How well do first-principles methods describe Ce3Si2S8Cl (C2/c)?

Volume: calculated: DFT-r2SCAN 23.77 Å³/atom | measured: 23.35 Å³/atom (diffraction); 23.45 Å³/atom (diffraction)
Band gap: calculated: DFT-r2SCAN 0.98 eV; DFT-HSE06 3.76 eV | measured: 2.77 eV (monoclinic)
Density: calculated: DFT-r2SCAN 3.83 g/cm³ | measured: 3.904 g/cm³ (monoclinic, single crystal, X-ray density)